DFT results

compound  space group  method  remark  theoretical band gap [eV]  experimental value
chalcopyrite CuAlS<sub>2</sub>  -  DD-RSH-CAM with spin-orbit coupling  -  3.94  band gap 3.5 eV (optical absorption and thermoreflectance)
CoInO<sub>3</sub>  P2<sub>1</sub>/m  r2SCAN+U  -  2.32  -
SmPdAu2  I4/mmm  DFT-r2SCAN  4f levels left out  0.00  -
SbO(AsO<sub>4</sub>)  C2/c  DFT-HSE06  -  4.09  -